Calculated properties

At the GFN1-xTB (tight binding) level, beta-Si3N4 [P63/m, no. 176] shows a computed direct band gap of 5.209 eV. In experiments on Si3N4 (c (cubic), Fd-3m), the band gap is 4.8 eV.

According to DFT (PBEsol), alpha-quartz SiO2 [P3221, no. 154] (uniaxial strain ε = +1.5% along [0001]) (remark: without LO-TO splitting) has a highest phonon wavenumber at q = 0 (without LO–TO splitting) of 1144 cm-1. As measured, unstrained SiO2 (P3221) has a highest zone-centre phonon of 1157 cm⁻¹ (1.5 K, infrared reflectivity fit).